DFT results

Formula, Space group, System, observed, Theory, Remark, Result
RbK2AgO2, I4/mmm, -, -, HSE12s, -, volume 23.2 Å^3/atom
Ti₄NiPd, #123, -, -, PBEsol, -, volume 14.8 Å^3/atom
Mg₃MoO₆, #146, -, -, MS2, -, theoretical electronic band gap 2.68 eV
CsRbK4Te2H2, I4/mmm, -4.5% uniaxial strain along [110], -, r2SCAN+D3(BJ)-ATM, without LO-TO splitting, highest Γ-point phonon frequency 890 cm^-1
BaPdGa, P-6m2, -, -, HSE06, -, theoretical electronic band gap 0.00 eV
ordered Cd₀.₅Zn₀.₅Ga₃, #123, -, -, PET-OMat-S (machine-learned potential), -, ΔHf 0.04 eV atom⁻¹
inverse perovskite Sr₃PbO, -, (110) plane strained biaxially by +2%, unstrained Sr3PbO (Pm-3m): volume 27.32 Å³/atom (diffraction), AM05, -, volume 27.9 Å^3/atom
RaSrS₂, #166, -, -, r²SCAN, -, "relative permittivity εr (electronic contribution, averaged over directions) 4.321; directionally averaged long-wavelength refractive index 2.079; linear birefringence (e-ray index minus o-ray index) 0.011"
tungsten hexachloride, #148, -, "a = 6.09, c = 16.68 Å (α), density 3.52 g/cm³ (rhombohedral, 298 K)", HSE06+D3, -, unit-cell parameter a 6.322 Å; lattice parameter c 17.20 Å; mass per unit volume 3.319 g cm⁻³; mean nearest-neighbour distance 2.280 Å; distance from chlorine to the closest atom in its first coordination shell 2.280 Å; longest Cl–X distance (X = first-shell neighbor) 2.280 Å
strontium phosphide, #164, -, -, r²SCAN, doubtful: it relaxed to a cell whose proportions differ from the given one's by over 8%, lowest Γ-point phonon frequency excluding acoustic modes (imaginary reported as negative) 95.20 cm^-1
Ca2RuGa3, R-3m, -, -, r2SCAN+SOC, -, theoretical electronic band gap 0.00 eV
Fe₂Rh₄SnPb, #65, -, -, PBEsol+DMFT, -, highest long-lived on-site d-electron moment in the paramagnetic (PM) phase 2.869 Bohr magnetons; largest unscreened (instantaneous) d-shell local moment 3.000 Bohr magnetons